In experiments on Ag3PS4 (Pmn21), the band gap is 2.43 eV (powder, diffuse reflectance).
Q: What does HSEsol give for Ag3PS4 (P-43m)?
A: The computed Eg is 1.01 eV.

Task: estimate the HSE06+D3(BJ) result for COSe (R3m).
Answer: computed Eg 5.10 eV

Task: estimate the HSE06 result for NaSbF6 (Fm-3m).
Answer: computed Eg 7.10 eV

As measured, unstrained As2Se3 (phase not stated) has an optical gap of 1.78 eV (single crystal, 298 K, photon energy where absorption coefficient is 100 cm-1).
Task: estimate the rev-vdW-DF2 result for As2Se3 (C2/m) ([010] axis strained by +2%, remaining dimensions unchanged).
Answer: computed Eg 0.46 eV

Task: estimate the HSE06+D3(BJ) result for C3H5AuFAs (P21/m).
Answer: computed Eg 0.00 eV

Q: What does HSE06 give for GaAl4P4As (R3m)?
A: The computed Eg is 2.08 eV.

Q: What does r²SCANh give for Sc4N2Te3 (Pnma) (-3% uniaxial strain parallel to [100])?
A: The computed Eg is 1.85 eV.

Task: estimate the DD-r²SCANH result for C10H10Cl4N2Pt (C2/m) (at 3 GPa).
Answer: computed Eg 3.08 eV

Q: What does HSE06+D3(BJ) give for Ti4O4TeS3 (I4mm)?
A: The computed Eg is 1.02 eV.

In the lab, unstrained CdTe (phase not stated) shows a band gap of 1.44 eV (298 K, one of two polymorphs).
Task: estimate the HSE06 result for rock-salt CdTe ((110) plane strained biaxially by -0.75%).
Answer: computed Eg 0.00 eV

Q: What does LDA give for AgC2N3 (Pnma)?
A: The computed Eg is 3.37 eV.

Task: estimate the LDA result for Al2NP (R3m).
Answer: computed Eg 0.00 eV

Task: estimate the HSE06+D3 result for CCl2F3I (Cmce).
Answer: computed Eg 3.53 eV

Q: What does BEEF-vdW give for Ga6TeSe2S3 (P3m1) (+1% uniaxial strain parallel to [1-100])?
A: The computed Eg is 0.00 eV.

Task: estimate the GW (G0W0 from PBEsol) result for Sr4MgZnSb4 (Cm) (biaxially strained by +1.5% in the (001) plane, cell otherwise fixed).
Answer: computed Eg 1.18 eV

Task: estimate the DD-RSH-CAM result for InNbF8 (Amm2).
Answer: computed Eg 9.45 eV

Task: estimate the PBEsol result for CsZrI3 (P63/mmc).
Answer: computed Eg 0.00 eV

Task: estimate the AM05 result for CuZnHgBTe4 (I-4).
Answer: computed Eg 0.53 eV

Q: What does PBEsol give for HfRhPdZn (I-4m2)?
A: The computed Eg is 0.00 eV.

Experiment gives unstrained YN (Fm-3m) a band gap of 1.5 eV.
Task: estimate the PBE0 result for B1 YN (+2% uniaxial strain parallel to [001]).
Answer: computed Eg 1.73 eV

Task: estimate the OFR2 result for Au8AgPb2 (C2/m).
Answer: computed Eg 0.00 eV

Measurements on unstrained Mn3Si (Fm-3m) find a band gap of 0 eV (metallic, no gap).
Task: estimate the v2-sregTM result for Mn3Si (Fm-3m) (+1% uniaxial strain along [111], other dimensions held).
Answer: computed Eg 0.00 eV

Q: What does HSE06+D3 give for C4H12F4O2Se2Sn2 (P-1) (+2.4% uniaxial strain along [100])?
A: The computed Eg is 4.73 eV.

Task: estimate the HISS result for UGeSe (I4/mmm).
Answer: computed Eg 0.00 eV

When YPb3 (Pm-3m) is measured, the band gap is 0 eV (L1_2, a metal, no gap).
Q: What does WC give for YPb3 (Pm-3m)?
A: The computed Eg is 0.00 eV.

Q: What does HSE06+D3(BJ) give for Cu2N2C2SO (Pm)?
A: The computed Eg is 3.17 eV.

Q: What does HSE06 give for HgBe4Se2Te3 (R3m)?
A: The computed Eg is 0.93 eV.

Q: What does HSE06 give for Ti4O5 (I4/m) (-1% biaxial strain in the (001) plane)?
A: The computed Eg is 0.00 eV.

Task: estimate the r²SCAN0 result for MgZnV2O6 (Amm2) (spins up-up-down).
Answer: computed Eg 5.22 eV

Task: estimate the HSE06 result for Mo2NiPt (Pmm2) (pressurized to 6 GPa).
Answer: computed Eg 0.00 eV

Task: estimate the HSE06+D3(BJ) result for TiTa2NbS8 (P2/m) (applied [100]–[001] shear of +3.6%).
Answer: computed Eg 0.00 eV

Task: estimate the HISS result for ordered LaGe0.25Si0.75 (Pmm2) ((001) plane strained biaxially by -1.5%).
Answer: computed Eg 0.00 eV